DFT results

Formula  Symmetry  Case  experimental value  Functional  Remark  Result
MgCd2ZnS4  Pm, #6  -  -  DFT-PBEsol  -  distance from cadmium to the closest atom in its first coordination shell 2.493 Å; distance from cadmium to the furthest atom in its first coordination sphere 2.519 Å
SiGe  Cm  -  Si0.5Ge0.5 (alloy, amorphous): optical gap 1.45 eV (film, hydrogenated a-Si,Ge:H, about 50 at.% Ge, glow discharge, Tauc plot)  r²SCAN+rVV10  -  theoretical energy gap 0.64 eV
TiTaNb2N4  P4/mmm  at 1.5 GPa  -  PW91  -  theoretical energy gap 0.00 eV
TiSiC2  P63mc, #186  -  -  DFT-PBE  -  Debye characteristic temperature from elastic data 688.3 K
Sn2GeTe3  P-3m1, #164  +2% (0001) biaxial strain  -  MS2  -  atomic volume 29.5 Å^3/atom
TiO2-II  Pbcn, #60  -1.5% [001] uniaxial strain, lateral dimensions fixed  -  DFT-PBEsol  -  energy relative to the unstrained structure 2.709 meV per atom; σ (uniaxial, tension positive) -5.731 GPa
OsRuAs4  P2/m, #10  -  -  DFT-PBE  -  electron band mass 0.34 mₑ
Sr2CrReO6  Fm-3m  +1.5% biaxial strain in the (111) plane  unstrained Sr2CrReO6 (Fm-3m): a = 7.815 Å (powder, X-ray diffraction)  DFT-PBE  doubtful  lattice parameter along the a axis 7.919 Å; ρ 6.818 g/cm³; nearest-neighbor distance averaged over all atoms 2.138 Å; distance from oxygen to the closest atom in its first coordination shell 1.979 Å; distance from oxygen to the furthest atom in its first coordination sphere 1.980 Å; relative change in the (111) interplanar spacing -1.181 %